Computed values

| Crystal | Space group | System | Functional | Remark | Result | experiment |
|---|---|---|---|---|---|---|
| half-Heusler NiTmSb | - | - | PBEsol+DMFT | - | largest lasting moment of a d shell in the paramagnet 0.021 μB; largest instantaneous moment of a d shell 0.950 μB | - |
| AlB2-type ZrB2 | - | rhodium-for-zirconium substitution, on 1 of 8 sublattice sites | r²SCAN | - | lattice constant a 3.150 Å; lattice constant c 3.531 Å; mean distance from the doped site to its 12 nearest neighbours 2.537 Å; change in volume per atom -1.621 % | - |
| Ag2Au3 | P4/m, #83 | neutral silver vacancy, gold-rich, 30 atoms/cell | r²SCAN | - | formation energy 0.5 eV | - |
| ordered ZnSe0.75Te0.25 | Amm2, #38 | - | HSE | - | computed widest gap near the Fermi level 1.791 eV; computed gap between filled and empty levels 1.791 eV | - |
| (101)-oriented Ga2Te5 surface | I4/m, #87 | 20.6-Å-thick slab | HSE | - | ionization potential 5.6 eV | - |
| tetragonal IrV | - | - | r²SCAN | - | lattice constant a 2.740 Å; lattice constant c 3.636 Å; density 14.79 g/cm³; mean distance to the nearest neighbour 2.657 Å; shortest distance between two atoms 2.657 Å | a = 2.748, c = 3.651 Å (diffraction) |
| Ti2Hf3Se9Te | P3m1, #156 | neutral titanium vacancy (next to 6 Se), vs. pure elements, 45 atoms/cell | r2SCAN+D3(BJ) | - | formation energy 5.2 eV | - |
| HfSnPtSe6 | R3 | - | optB88-vdW | - | hole mass (harmonic mean over directions) 0.494 m_e | - |
| Ru2ZnO6 | P42/mnm | - | rVV10 | doubtful: the average over energy may be far from the value at the Fermi level itself, and can even change the other way | density of states within about 0.4 eV of the Fermi level 0.586 states/eV per atom | - |
| Pd23SiIn8 | I-4m2, #119 | - | GGA-PBEsol | - | density of states within about 0.4 eV of the Fermi level 0.458 states/eV per atom | - |
| ordered Sn0.1Si0.9 | Cm, #8 | germanium-for-silicon substitution (site 1 of 5), on 1 of 27 sublattice sites | HSE | - | substitution energy 0.0 eV | - |
| (001)-oriented Al2CoRu2 surface | I4/mmm, #139 | 14.0-Å-thick slab | r²SCAN | - | net magnetic moment 0.6 μB per atom | - |